compound & symmetry & system & measured & theory & remark & result \\
\hline
Ti2Pt2GeSi & R3m & neutral Ge vacancy (site 2 of 2), 48-atom cell, from the pure elements & - & GGA-PBEsol & - & E$_f$ 4.2 eV \\
HgMg2S2Te & P3m1 & - & - & HSE & - & lattice constant a 4.223 Å; unit cell dimension c 10.39 Å; ρ$_{calc}$ 4.561 g/cc; mean NN distance 2.546 Å; average distance from S to its 4 nearest neighbors 2.518 Å \\
Y$_5$Ga$_2$Sn & Fmmm, orthorhombic & neutral vacancy on the Y sublattice (14-fold site), 32-atom host supercell & - & HSE & - & electronic density of states near the Fermi level (within about 0.4 eV) 0.603 states/eV per atom \\
In4P2AsSb & P3m1 & neutral Sb-on-In antisite (next to 1 As and 3 Sb), 32-atom cell & - & r²SCAN & - & average nearest-neighbor outward relaxation at the defect site 0.099 Å; max. displacement of host atoms 0.439 Å \\
TiAu$_9$(010) & C2/m, monoclinic & 4.0 Å thin film & - & HSEsol & doubtful & electronic density of states near the Fermi level (within about 0.2 eV) 0.308 states/eV per atom \\
BaIr$_4$Ge$_6$ & I$\bar{4}$2m, tetragonal & - & - & SevenNet-0 (machine-learned potential) & without LO-TO splitting & highest phonon wavenumber at q = 0 (without LO–TO splitting) 262 cm^-1 \\
NbWSi2C4 & P3m1 & (11-20) surface, 6.3 Å film & - & GGA-PBEsol & - & vacuum work function 4.3 eV \\
Ag4Zn4Al3GaTe12 & P1 & - & - & TM & doubtful: it includes the strain energy of another functional's geometry & mixing energy relative to AgZnGaTe$_3$ and AgZnAlTe$_3$ in the Cm structure 0.146 meV per atom \\
ordered Hg$_{0.4}$Zn$_{0.6}$Se$_{0.4}$S$_{0.4}$Te$_{0.2}$ & Pm, monoclinic & - & - & Stillinger-Weber (force field) & - & VRH shear modulus G 28.73 GPa; VRH-averaged elastic modulus E 76.46 GPa; max. Γ phonon freq. (computed cell) 410.2 cm^-1; mixing energy relative to Hg$_2$Zn$_3$Se$_4$Te and Hg$_2$Zn$_3$S$_4$Te in the R3m structure 3.333 meV per atom; Poisson's ratio (Hill) 0.331; polycrystalline longitudinal elastic wave velocity v$_l$ 4.234 km/s \\
Ca$_2$MoN$_3$ & P$\bar{1}$, triclinic & C substituting for N (site 2 of 3), 1 out of 18 & - & HSE & - & computed gap between the highest occupied and lowest unoccupied levels 1.105 eV; total spin magnetic moment of the cell 1 μ_B; highest spin magnetic moment among all atomic sites 0.189 μ_B \\
Ca$_3$YAu$_4$ & Im$\bar{3}$m, cubic & neutral Au on the Ca site, 32-atom supercell, elemental reference states & - & r2SCAN+rVV10 & - & E$_f$ 1.2 eV \\
Cu$_2$SnCl$_6$ & R$\bar{3}$, rhombohedral & 2D sheet, 1L & - & HSEsol & - & valence band maximum below the vacuum level 7.0 eV \\
GaPSSe3 & P1 & neutral P vacancy, 36-atom cell & - & B1WC & - & computed largest energy gap near the Fermi level 1.226 eV; computed gap between the highest occupied and lowest unoccupied levels 1.050 eV; total spin magnetic moment of the cell 1 μ_B; highest spin magnetic moment among all atomic sites 0.251 μ_B \\
BN (boron nitride) & P$\bar{6}$m2, hexagonal & - & BN (F-43m): volume = 5.91 Å³/atom (diffraction) & rev-vdW-DF2 & - & atomic volume 9 Å³ per atom \\
NbPdZn$_2$ & - & (110)-oriented film, roughly 8 angstroms thick, using the ordered phase's crystallographic axes, outermost niobium atoms replaced by tantalum & - & GGA-PBEsol & - & computed E$_{gap}$ 0.0 eV \\
beta-BaV$_2$P$_4$O$_{14}$ & - & S substituting for O (site 5 of 7), 1 out of 28 & - & r2SCANh & - & computed gap between the highest occupied and lowest unoccupied levels 2.015 eV; total spin magnetic moment of the cell 8 μ_B; highest spin magnetic moment among all atomic sites 1.651 μ_B \\